## monoclinic PtSr₂TeO₆ [No. 12]
GGA-PBEsol results
computed lowest direct band-gap energy E_dir: 2.133 eV

## monoclinic hafnium vanadium selenide HfVSe₄ [No. 10]
PBE+D3(BJ) results
remark: doubtful: the average over energy may be far from the value at the Fermi level itself, and can even change the other way
mean density of states in a window of roughly ±0.2 eV centred on EF: 0.454 states/eV per atom
spin polarization near the Fermi level: 70.90 %

## hexagonal Pr₂O₃
GGA-PBE results
cell volume per atom: 15.3 Å3/atom
lab value: Pr2O3 (P321): volume = 15.40 Å³/atom (diffraction)

## trigonal aluminum molybdenum nitride AlMoN₂ [No. 164], in the unit cell of CrMoN₂
revPBE results
remark: without LO-TO splitting
top zone-centre optical mode: 710 cm-1